| crystal | space group | experiment | theory | calculated maximum gap around the Fermi energy [eV] | calculated electronic gap between occupied and empty levels [eV] |
|---|---|---|---|---|---|
| HInO2 | Pmn2_1, orthorhombic | optical gap 3.7 eV (at an unstated temperature, by diffuse reflectance, on a powder) | r²SCAN | 2.303 | 2.303 |